Computed values

Sr6Sn2NF (Fm-3m) by r2SCAN+rVV10 -> volume 28.0 Å³/atom
Zr2MoGa (P4/mmm) by DFT-r2SCAN -> volume 18.6 Å³/atom
C13H16O2 (P21) by r2SCAN+rVV10 -> volume 8.2 Å³/atom
rhombohedral InPd4Zn3 (R-3m) by DFT-r2SCAN -> volume 14.9 Å³/atom
orthorhombic MnRhSi (Pnma) by DFT-r2SCAN -> volume 13.9 Å³/atom
tetragonal AlBaPdSi2 (I-4m2) by DFT-r2SCAN -> volume 20.1 Å³/atom
tetragonal NiP2SrW (I-4m2) by DFT-r2SCAN -> volume 18.6 Å³/atom
tetragonal Au3Ba4Bi (I4/mmm) by DFT-r2SCAN -> volume 34.3 Å³/atom
rhombohedral Bi2O6TlY (R3) by DFT-r2SCAN -> volume 15.7 Å³/atom
tetragonal CoCuFrS2 (I-4m2) by DFT-r2SCAN -> volume 22.7 Å³/atom
monoclinic Cl2Cs2F4Ti (C2/m) by r2SCAN+rVV10 -> volume 22.7 Å³/atom
monoclinic Pt2Si2Zn (C2/m) by DFT-r2SCAN -> volume 16.1 Å³/atom
La2PdIn3 (Pmm2) by DFT-r2SCAN -> volume 27.0 Å³/atom
orthorhombic Ag3Ca2Sn (Fmmm) by DFT-r2SCAN -> volume 24.2 Å³/atom
Sr6IrBi2 (P-62m) by r2SCAN+rVV10 -> volume 35.3 Å³/atom
LaY2Bi3 (Immm) by r2SCAN+rVV10 -> volume 32.9 Å³/atom
tetragonal C16H12O4Sn (P-421c) by r2SCAN+rVV10 -> volume 10.9 Å³/atom
C3H3Cu3I3N3 (Pnma) by r2SCAN+rVV10 -> volume 17.2 Å³/atom; vs experiment: volume = 17.74 Å³/atom (150 K, diffraction)
monoclinic KOH·H2O (P21/c) by DFT-r2SCAN -> volume 10.2 Å³/atom
cubic CaCl8Li6 (Fm-3m) by DFT-r2SCAN -> volume 19.0 Å³/atom
triclinic C13H11BrO5 (P-1) by r2SCAN+rVV10 -> volume 9.9 Å³/atom
monoclinic AgBr5Cs6 (C2/m) by r2SCAN+rVV10 -> volume 47.8 Å³/atom
trigonal IrZn2Zr3 (P-3m1) by DFT-r2SCAN -> volume 18.1 Å³/atom
cubic F6Fr2HgNa (Fm-3m) by DFT-r2SCAN -> volume 18.7 Å³/atom
monoclinic F6GaHfIn (C2) by DFT-r2SCAN -> volume 19.8 Å³/atom
tetragonal Nb2Rh3Zn (P4/mmm) by DFT-r2SCAN -> volume 14.9 Å³/atom
monoclinic Rb3Sb2Te6Zr (C2/m) by r2SCAN+rVV10 -> volume 36.0 Å³/atom
Rb2LiLaBr6 (P21/c) by r2SCAN+rVV10 -> volume 33.5 Å³/atom
monoclinic HgI4KNa (P21/m) by r2SCAN+rVV10 -> volume 39.3 Å³/atom
monoclinic AgMgPd4 (C2/m) by DFT-r2SCAN -> volume 15.6 Å³/atom
tetragonal AsGe5Y8 (I-4) by DFT-r2SCAN -> volume 24.5 Å³/atom
monoclinic LaP2Pd8 (C2/m) by DFT-r2SCAN -> volume 16.3 Å³/atom